r²SCAN run on Au3CuSn4 [P-3m1], As substituting for Sn (next to 3 Au and 3 Cu), 1 in 16 finished: electronic density of states near the Fermi level (within about 0.4 eV) = 0.331 states/eV per atom
RPBE run on LiI [Fm-3m], (110) surface, 4.2 Å film finished: E_vac − E_VBM = 5.99 eV; vs experiment: LiI (Fm-3m): ionisation energy = 7.3 eV (photoemission threshold)
SevenNet-0+D3(BJ) (machine-learned potential) run on orthorhombic Mg6SiGe2(100) slab [Immm, #71], d_slab = 9.1 Å finished: specific surface energy = 1.00 J m⁻²
MACE-MPA-0 (machine-learned potential) run on tetragonal SrYCoO4(100) slab [I4mm, #107], d_slab = 7.4 Å finished: specific surface energy = 0.85 J m⁻²
GGA-PBEsol run on tetragonal Ti2HfCN2 [I4/mmm, #139] finished: mean atomic volume = 10.4 Å3/atom
r²SCAN+rVV10 run on tetragonal YSc2N3 [P4/mmm, #123], neutral N vacancy (V_N) (next to 6 Sc), supercell of 48 atoms finished: calculated largest eigenvalue gap in the neighborhood of the Fermi level = 0.236 eV, calculated ε(lowest unoccupied) − ε(highest occupied) = 0.000 eV
r²SCAN run on CrAu4 [I4/m], (110) surface, 4.6 Å film (remark: doubtful: it includes the strain energy of another functional's geometry) finished: specific surface energy = 1.13 J m⁻²
HSE run on rock-salt AgCl [Fm-3m], (001) surface, 11.2 Å film finished: E_vac − E_VBM = 6.62 eV; vs experiment: AgCl (Fm-3m): ionisation energy = 6 eV (photoemission threshold)
SevenNet-l3i5 (machine-learned potential) run on orthorhombic In4PAs3 [Amm2, #38] finished: Debye temperature ΘD from the average sound velocity = 232.9 K
GGA-PBEsol run on cubic LiAg2Ga [Fm-3m, #225], neutral Li antisite on the Ga site (Li_Ga), relative to the pure elements, supercell of 32 atoms finished: E_form = 0.22 eV
GGA-PBEsol run on PtNiSiGe [P4mm] finished: lattice parameter a = 3.318 angstrom, c-axis lattice parameter = 4.958 angstrom, volumetric mass density = 10.79 g/cc, average nearest-neighbour interatomic distance = 2.438 angstrom, mean Si–neighbor distance (10 nearest neighbors) = 2.639 angstrom, mean Ge–neighbor distance (10 nearest neighbors) = 2.628 angstrom
r²SCAN run on moganite (SiO2) finished: calculated lowest direct band-gap energy E_dir = 6.761 eV; vs experiment: SiO2 (P42/mnm): optical gap = 8.75 eV (single crystal, 290 K, optical absorption threshold)